Calculated properties

At the MACE-MPA-0 (machine-learned potential) level, tetragonal SRO [#140] shows a mean atomic volume of 12.5 Å3/atom. In the lab, SrRuO3 (Pnma) shows a volume of 12.08 Å³/atom (diffraction).
According to DFT (r2SCAN), rhombohedral Ga2O6SrTi [#155] has a mean atomic volume of 11.0 Å3/atom.